Task: estimate the PBEsol+DMFT result for Al$_2$CoFe in P4/mmm (P4/mmm ordering, 33% unlike pairs).
Answer: max. long-lived d moment (PM state) 0.478 μ_B, largest instantaneous d-shell magnetic moment 1.671 μ_B and quasiparticle mass renormalisation 1.574

Task: estimate the DFT-r2SCAN result for Ca2USb2O10 in C2/m (remark: doubtful).
Answer: average electron effective mass 9.01 m₀

Task: estimate the DFT-PBEsol result for AuCaGa in Pnma.
Answer: calculated energy gap 0.0 eV

Task: estimate the DFT-r2SCAN result for MoTa$_6$ in I4/mmm (external pressure of 3 GPa).
Answer: a 3.253 Å, lattice constant c 23.11 Å, density 16.05 g/cm3, average nearest-neighbor distance 2.815 Å, shortest Ta nearest-neighbour distance 2.780 Å and longest Ta–X distance (X = first-shell neighbor) 3.383 Å

Task: estimate the DFT-HSE06 result for Ga$_2$Ti$_5$Zn in I4/mmm.
Answer: calculated energy gap 0.0 eV

Task: estimate the DFT-PBEsol result for FeZn$_{13}$ in C2/m (under biaxial strain of +2.4% in the (001) plane, other dimensions fixed).
Answer: near-Fermi-level density of states (DOS, window half-width ≈ 0.4 eV) 0.294 states/eV per atom and mean biaxial stress (tension positive) 5.067 GPa

Q: What does SOGGA give for FeO$_6$Sr$_2$Zn in Fm$\bar{3}$m?
A: The magnetic moment is 0.4 μB per atom.

Task: estimate the r²SCAN+rVV10 result for Ca$_2$MnO$_6$Sb in C2/m (applied [001]–[010] shear of +1.2%) (remark: not the ground state).
Answer: reciprocal of the direction-averaged inverse hole effective mass 1.405 m₀, largest local magnetic moment (spin contribution) 3.416 μ_B, strain energy 0.425 meV per atom and shearing stress (τ) 0.970 GPa

Task: estimate the DFT-HSE06 result for VFe2Al in P4/mmm (remark: without LO-TO splitting).
Answer: highest-frequency Γ mode without LO–TO splitting 447 cm^-1

Task: estimate the PET-OMat-S (machine-learned potential) result for AsTeY$_2$ in R$\bar{3}$m.
Answer: isotropic shear modulus μ (Hill approximation) 38.66 GPa, polycrystalline Young's modulus (Hill) 97.22 GPa, second-order elastic constant C$_{11}$ 116.4 GPa, second-order elastic constant C$_{12}$ 34.69 GPa, second-order elastic constant C$_{13}$ 48.84 GPa and second-order elastic constant C$_{33}$ 103.0 GPa

Experiment gives unstrained La2O7Sn2 (pyrochlore, Fd-3m) a band gap of 4.3 eV.
Q: What does revTPSS give for La$_2$O$_7$Sn$_2$ pyrochlore (uniaxial strain ε = -1% along [001])?
A: The calculated direct band gap is 2.865 eV.

Task: estimate the MS-PBEl result for Cs$_3$Se$_4$Ta in I$\bar{4}$2m (external pressure of 1.5 GPa).
Answer: V/N 48 Å^3/atom

Task: estimate the DFT-HSE06 result for Ti4IrNi3 in R-3m.
Answer: near-Fermi-level density of states (DOS, window half-width ≈ 0.2 eV) 0.829 states/eV per atom

Q: What does optB88-vdW give for In$_3$Rh in P4$_2$/mnm?
A: The near-Fermi-level density of states (DOS, window half-width ≈ 0.4 eV) is 0.355 states/eV per atom.

Q: What does r²SCAN+rVV10 give for ordered Pd$_5$Se$_{0.5}$S$_{3.5}$ in P1?
A: The near-Fermi-level density of states (DOS, window half-width ≈ 0.4 eV) is 0.418 states/eV per atom.

Measurements on InN (P63mc) find a volume of 15.39 Å³/atom (diffraction).
Q: What does GFN1-xTB (tight binding) give for rock-salt InN in Fm-3m?
A: The V/N is 14 Å^3/atom.

Q: What does BEEF-vdW give for AgAl$_4$Ni$_2$ in R3m (using the Ni$_2$CuAl$_4$ cell parameters)?
A: The near-Fermi-level density of states (DOS, window half-width ≈ 0.2 eV) is 0.418 states/eV per atom.

Q: What does mBJ give for Cd2Hg2SSe3 in R3m?
A: The calculated direct band gap is 0.714 eV.

Q: What does rev-vdW-DF2 give for Ge$_3$SSe$_3$Te$_2$ in P3m1 (-2.4% biaxial strain parallel to (0001))?
A: The calculated energy gap is 0.0 eV.

Task: estimate the DFT-PBEsol result for FeNi2Se4 in C2/m (spins up-up-down).
Answer: magnetic moment 0.0 μB per atom

Q: What does PET-OMAD-S (machine-learned potential) give for AgAuS$_4$SiZn in I$\bar{4}$ (under biaxial strain of +2% in the (001) plane, other dimensions fixed)?
A: The strain energy is 7.316 meV per atom and the mean biaxial stress (tension positive) is 2.760 GPa.

Task: estimate the optB88-vdW+U result for C$_6$H$_{15}$Cl$_3$CuN$_2$O in Pna2$_1$.
Answer: magnetic moment 0.0 μB per atom

Q: What does DFT-HSE06 give for V5Se2S2 in C2/m (+3.6% biaxial strain in the (001) plane)?
A: The V/N is 15 Å^3/atom.

Q: What does DFT-PBEsol give for GaMnNi$_6$ in P4/mmm (-2.4% axial strain along [001] at fixed cross-section)?
A: The strain energy is 5.849 meV per atom and the longitudinal stress in uniaxial tension (+) or compression (−) is -7.069 GPa.

Q: What does DD-RSH-CAM give for C$_{19}$H$_{14}$F$_6$N$_2$ in P$\bar{1}$ (external pressure of 1.5 GPa)?
A: The calculated direct band gap is 4.364 eV.

Q: What does DFT-r2SCAN give for AlLu$_2$O$_6$Sc in C2/m (+3% axial strain along [010] at fixed cross-section)?
A: The average electron effective mass is 0.60 m₀.

Q: What does DFT-PBEsol give for CuF$_6$La in R$\bar{3}$m (using the AcCuF$_6$ cell parameters)?
A: The calculated energy gap is 0.5 eV.

In experiments on GeLi2O3 (Cmc21), the volume is 10.66 Å³/atom (diffraction).
Task: estimate the rigid-ion Morse (force field) result for GeLi$_2$O$_3$ in Cmc2$_1$.
Answer: V/N 11 Å^3/atom

In the lab, unstrained AlB2Mn2 (Cmmm) shows an ordered moment of 0.71 μB (for Mn, 1.6 K, neutron powder diffraction).
Q: What does DFT-HSE06 give for AlB$_2$Mn$_2$ MAB phase (uniaxial strain ε = +1% along [001])?
A: The near-Fermi-level density of states (DOS, window half-width ≈ 0.2 eV) is 0.103 states/eV per atom, the spin polarization near E$_F$ is 99.16 %, the largest local magnetic moment (spin contribution) is 0.628 μ_B, the strain energy is 1.537 meV per atom and the longitudinal stress in uniaxial tension (+) or compression (−) is 5.510 GPa.

Q: What does DFT-PBEsol give for Ni$_2$ScZn in P4/mmm?
A: The near-Fermi-level density of states (DOS, window half-width ≈ 0.2 eV) is 0.465 states/eV per atom, the mean carrier speed at the Fermi energy is 4.342 10⁵ m/s, the isotropic shear modulus μ (Hill approximation) is 47.24 GPa, the polycrystalline Young's modulus (Hill) is 127.2 GPa, the second-order elastic constant C$_{11}$ is 163.9 GPa and the second-order elastic constant C$_{12}$ is 136.8 GPa.

Q: What does SevenNet-0 (machine-learned potential) give for LiO$_3$Ru in P2$_1$/m?
A: The lowest optical phonon frequency at Γ (imaginary shown as negative) is 58.48 cm^-1.

Q: What does DFT-PBEsol give for CdCsMg$_3$P$_3$ in Pmm2 (using the CsMg$_3$CdAs$_3$ cell parameters) (remark: doubtful)?
A: The average electron effective mass is 0.23 m₀.